Computed values

At the DFT-HSE06 level, Zr3MoSe6 (R-3) shows a magnetization M of 0.18 μB/atom.
According to r2SCAN+rVV10, Ti3TaSe8 (P-3m1) has a ΔHf of -1.21 eV atom⁻¹.
At the DFT-HSE06 level, SnMoSe4 (tin molybdenum selenide) (I41md) (remark: doubtful: it includes the strain energy of another functional's geometry) shows a ΔHf of -0.22 eV atom⁻¹.
At the DFT-r2SCAN level, BaNiGe2 (barium nickel germanide) (Cmcm) (on the lattice of CaNiGe2) shows a density of states within about 0.2 eV of the Fermi energy of 0.526 states/eV per atom, a Hill-averaged shear modulus GH of 59.22 GPa, a VRH Young's modulus of 156.2 GPa, a polycrystalline Poisson's ratio ν (Hill average) of 0.319, a polycrystalline longitudinal elastic wave velocity vl of 5.346 km/s and a polycrystalline transverse sound velocity of 2.759 km/s.
According to DFT-HSE06, AlSiO3 (P-31m) (+1% biaxial strain in the (0001) plane) (remark: doubtful: two programs disagree under PBEsol) has a me* of 1.04 m₀.
At the r2SCAN+D3(BJ) level, manganese diiodide (C2/m) shows a harmonic mean of the directional hole effective masses of 0.720 m₀ and a highest spin magnetic moment among all atomic sites of 4.620 Bohr magnetons. In experiments on MnI2 (hexagonal, P-3m1), the ordered moment is 4.6 μB (for Mn, neutron diffraction).
According to DFT-r2SCAN, UO3 (P212121) has a lattice parameter a of 5.242 Å, a b-axis length of 5.486 Å, a lattice parameter c of 7.507 Å and a density ρ of 8.801 g/cc. As measured, UO3 (P212121) has a = 5.224 Å (X-ray diffraction, on the paper's own axes) and a density of 8.85 g/cm³ (η, X-ray).
According to DFT-r2SCAN, intermetallic FeRuPtAu5 (Pmm2) has a polycrystalline longitudinal elastic wave velocity vl of 3.569 km/s, a polycrystalline transverse sound velocity of 1.408 km/s and an elastic Debye temperature θD of 187.5 K.